Compound	Space group	Case	Method	Result	experiment
cinnabar-type cadmium telluride	P3$_{1}$21, trigonal	calcium atom occupying a cadmium lattice site, 3.7% Ca substitution	DFT-r2SCAN	theoretical widest DOS gap near the Fermi level E$_{F}$ 0.688 eV; theoretical HOMO-LUMO energy gap ΔE$_{HL}$ 0.688 eV	undoped CdTe (cubic, F-43m): band gap 1.44 eV (direct)
Ga$_{4}$Al$_{3}$P$_{2}$As$_{5}$	P1, triclinic	-	DFT-HSE06	theoretical widest DOS gap near the Fermi level E$_{F}$ 2.098 eV; theoretical HOMO-LUMO energy gap ΔE$_{HL}$ 2.098 eV	-
InAl$_{3}$As$_{4}$	Pmm2, orthorhombic	-	DFT-r2SCAN	theoretical widest DOS gap near the Fermi level E$_{F}$ 1.704 eV; theoretical HOMO-LUMO energy gap ΔE$_{HL}$ 1.704 eV	-
Mg2Pb3S4Se	C2/m	neutral Mg vacancy, 30-atom cell	DFT-HSE06	theoretical widest DOS gap near the Fermi level E$_{F}$ 1.162 eV; theoretical HOMO-LUMO energy gap ΔE$_{HL}$ 0.000 eV	-
MgCd2HgSe4	I-42m	Ga substituting for Mg, 20% Ga	DFT-r2SCAN	theoretical widest DOS gap near the Fermi level E$_{F}$ 0.938 eV; theoretical HOMO-LUMO energy gap ΔE$_{HL}$ 0.000 eV	-
Pb$_{8}$SSe$_{6}$Te	Cmmm, orthorhombic	chlorine atom occupying a selenium lattice site (site 2 of 2), on 1 of 12 sublattice sites	AM05	theoretical widest DOS gap near the Fermi level E$_{F}$ 0.450 eV; theoretical HOMO-LUMO energy gap ΔE$_{HL}$ 0.000 eV	-
SnTi$_{3}$O$_{7}$	P2$_{1}$/m, monoclinic	-	DFT-HSE06	theoretical widest DOS gap near the Fermi level E$_{F}$ 2.524 eV; theoretical HOMO-LUMO energy gap ΔE$_{HL}$ 2.524 eV	-
Al$_{4}$As$_{3}$Sb	I$\bar{4}$2m, tetragonal	-	DFT-PBEsol	theoretical widest DOS gap near the Fermi level E$_{F}$ 1.023 eV; theoretical HOMO-LUMO energy gap ΔE$_{HL}$ 1.023 eV	-
chalcopyrite AgInS2	I-42d	Au substituting for In, 1 in 8	DFT-HSE06	theoretical widest DOS gap near the Fermi level E$_{F}$ 1.085 eV; theoretical HOMO-LUMO energy gap ΔE$_{HL}$ 0.000 eV	undoped AgInS2 (chalcopyrite, I-42d): band gap 1.9 eV
alpha-As2Te3	C2/m	-	evGW0@r2SCAN	theoretical widest DOS gap near the Fermi level E$_{F}$ 0.774 eV; theoretical HOMO-LUMO energy gap ΔE$_{HL}$ 0.774 eV	band gap 1.0 eV (298 K)
InAl$_{2}$As$_{3}$	Cc, monoclinic	-	r2SCAN0	theoretical widest DOS gap near the Fermi level E$_{F}$ 3.019 eV; theoretical HOMO-LUMO energy gap ΔE$_{HL}$ 3.019 eV	-
GaAlAs2	P3m1	-	DFT-r2SCAN	theoretical widest DOS gap near the Fermi level E$_{F}$ 1.300 eV; theoretical HOMO-LUMO energy gap ΔE$_{HL}$ 1.300 eV	-
Rb2SbF5	Cmcm	Pb substituting for Sb, 1 in 4	DFT-HSE06	theoretical widest DOS gap near the Fermi level E$_{F}$ 4.274 eV; theoretical HOMO-LUMO energy gap ΔE$_{HL}$ 1.649 eV; total magnetization of the cell 1 Bohr magnetons; maximum local spin moment 0.179 Bohr magnetons	-
MgPbSnSe$_{3}$	P3m1, trigonal	-	AK13	theoretical widest DOS gap near the Fermi level E$_{F}$ 1.054 eV; theoretical HOMO-LUMO energy gap ΔE$_{HL}$ 1.054 eV	-
Bi$_{2}$Sb$_{4}$STe$_{8}$	P1, triclinic	-	revM06	theoretical widest DOS gap near the Fermi level E$_{F}$ 1.752 eV; theoretical HOMO-LUMO energy gap ΔE$_{HL}$ 1.752 eV	-
Sr$_{2}$SnO$_{4}$ (strontium orthostannate)	P4$_{2}$/ncm, tetragonal	phosphorus atom occupying a tin lattice site, on 1 of 4 sublattice sites	HSEsol	theoretical widest DOS gap near the Fermi level E$_{F}$ 2.875 eV; theoretical HOMO-LUMO energy gap ΔE$_{HL}$ 0.000 eV	undoped Sr2SnO4 (Cmce): optical gap 4.6 eV (roughly, at an unstated temperature, by optical absorption)